Simulation summary

r²SCAN+rVV10 gives Ta2Ru4CdSn (P4/mmm) a volume per atom of 16 Å^3/atom. r2SCAN gives tetragonal TaMo<sub>2</sub>N (I4/mmm) (NM calculation) a volume per atom of 14 Å^3/atom. r²SCAN+rVV10 predicts that tetragonal ordered In<sub>0.5</sub>Ga<sub>0.5</sub>Te (I-42d) has a volume per atom of 32 Å^3/atom. r2SCAN predicts that monoclinic Y<sub>2</sub>Ge<sub>2</sub>O<sub>7</sub> (yttrium pyrogermanate) (C2/m) has a volume per atom of 14 Å^3/atom. Measurements on Y2Ge2O7 (P43212) find a volume of 13.01 Å³/atom (295 K, diffraction).